According to r2SCAN meta-GGA, W2N (P63/mmc) has a frequency of the lowest Γ-point optical mode (negative values denote imaginary frequencies) of 43.62 1/cm.
According to r2SCAN+rVV10, bcc vanadium (+1.5% strain applied along the [111] axis) has an average volume per atom of 13.2 Å³ per atom. Measurements on unstrained V (Im-3m) find a volume of 13.86 Å³/atom (diffraction).
According to TASK, tetragonal AlScCu2O2Te2 (P4mm) has an electronic DOS in a window of about ±0.2 eV centered on the Fermi energy of 0.140 states/eV per atom.
At the DD-RSH-CAM level, orthorhombic RbAuS (Cmcm) shows a calculated minimum direct band gap of 4.090 eV.
According to HSE06 hybrid DFT, SrCd2F6 (P-31m) has a calculated minimum direct band gap of 6.458 eV.
According to vdW-DF-cx, CsCl-type rhodium aluminide (-1% strain applied along the [110] axis) has an electronic DOS in a window of about ±0.2 eV centered on the Fermi energy of 0.322 states/eV per atom, an avg. Fermi velocity v_F of 5.176 10⁵ m/s, an energy difference ΔE with respect to the unstrained lattice of 1.046 meV per atom and a uniaxial stress (+ tensile, − compressive) of -2.476 GPa.
At the LDA (VWN) level, orthorhombic ordered Ge0.5Si0.5O2 (Cmmm) (+1.6% biaxial (010) strain at constant perpendicular cell length) shows a calculated VBM–CBM gap of 2.69 eV.
According to PET-MAD-S 1.6 (machine-learned potential), cubic potassium tungstate (Fd-3m) has a polycrystalline longitudinal sound velocity of 4.120 km s⁻¹, a polycrystalline shear wave velocity of 2.288 km s⁻¹ and a Θ_D (elastic) of 292.0 K.
According to MEAM (force field), orthorhombic MnCo (Pmma) has a frequency of the lowest Γ-point optical mode (negative values denote imaginary frequencies) of 127.1 1/cm.
According to DFT (PBEsol), tetragonal Ag2LiAsTe4 (I-4) has a VRH shear modulus G of 6.60 GPa, an isotropic Young's modulus in the Voigt–Reuss–Hill (VRH) scheme of 18.66 GPa, an elastic stiffness constant C11 of 45.22 GPa, an elastic stiffness constant C12 of 34.61 GPa, an elastic stiffness constant C13 of 31.72 GPa and an elastic stiffness constant C33 of 40.42 GPa.
According to r2SCAN meta-GGA, monoclinic ordered MgS0.6Se0.4 (Cm) (remark: doubtful) has a reciprocal of the direction-averaged inverse hole effective mass of 1.003 m₀.
According to DFT-LDA, Y2O2Te (I4/mmm) has a calculated VBM–CBM gap of 1.02 eV.
According to rev-vdW-DF2, orthorhombic La2Ir2Cu (Immm) has an electronic DOS in a window of about ±0.2 eV centered on the Fermi energy of 0.625 states/eV per atom.
At the r2SCAN meta-GGA level, cubic MnIn (Pm-3m) (remark: not the ground state) shows a net spin moment of 0.00 μB per atom.
According to rSCAN, cubic Li2AuI (Fm-3m) has an average volume per atom of 22.2 Å³ per atom.
At the N12-SX level, cubic Au3Cd (Pm-3m) shows an electronic DOS in a window of about ±0.2 eV centered on the Fermi energy of 0.256 states/eV per atom.
According to DFT (PBEsol), tetragonal LiAgGa2Se4 (I-4) has an effective mass of electrons of 0.14 m₀.
At the DFT-LDA level, rhombohedral Mg4ZnSe2Te3 (R3m) shows a reciprocal of the direction-averaged inverse hole effective mass of 0.375 m₀.
According to r2SCAN meta-GGA, tetragonal ordered BeSe0.5Te0.5 (I-42d) (+2.25% biaxial (100) strain at constant perpendicular cell length) (remark: without LO-TO splitting) has a highest phonon wavenumber at q = 0 (without LO–TO splitting) of 544 1/cm.
At the DFT (PBEsol) level, rhombohedral Rb3YI6 (R-3) shows a Θ_D (elastic) of 81.84 K.
At the optB86b-vdW level, orthorhombic NbCo2B2 (Fmmm) shows an average volume per atom of 9.6 Å³ per atom.
According to HSE06 hybrid DFT, BaSrLaTaO6 (R3) (remark: doubtful: it includes the strain energy of another functional's geometry) has an energy of mixing ΔE_mix (reference states: Ba2LaTaO6 and Sr2LaTaO6, both in space group R-3) of 4.771 meV per atom.
According to N12, orthorhombic Rh5Sb3 (Cmmm) has an average volume per atom of 16.0 Å³ per atom.
At the r2SCAN+D3(BJ)-ATM level, tetragonal CuMg2AlS4 (I-42m) shows a formation energy from the elements of -1.35 eV per atom.
According to r2SCAN+D3(BJ)-ATM, tetragonal bismuth tantalate (I41/a) has a formation energy from the elements of -2.38 eV per atom.
According to SevenNet-0 (machine-learned potential), Gadox (gadolinium oxysulfide) (remark: without LO-TO splitting) has a highest phonon wavenumber at q = 0 (without LO–TO splitting) of 414 1/cm.
At the r2SCAN+D3(BJ)-ATM level, tetragonal ScAg2GaS4 (I-4) shows a formation energy from the elements of -1.01 eV per atom.
According to PET-OMAD-S (machine-learned potential), cubic Hf3Te (Pm-3n) has a formation energy from the elements of -0.26 eV per atom.
According to DFT (PBEsol), V3AlC2 (P63/mmc) has an average volume per atom of 10.7 Å³ per atom.
At the MGGAC level, monoclinic ordered Sn0.5Ge0.25Si0.25 (C2/m) shows a calculated VBM–CBM gap of 0.43 eV.
At the PET-OMat-S (machine-learned potential) level, orthorhombic BaMg2SeS2 (Immm) shows an average volume per atom of 24.6 Å³ per atom.
According to rVV10, ZrSnS2Se2 (P-3m1) has a frequency of the lowest Γ-point optical mode (negative values denote imaginary frequencies) of 27.54 1/cm.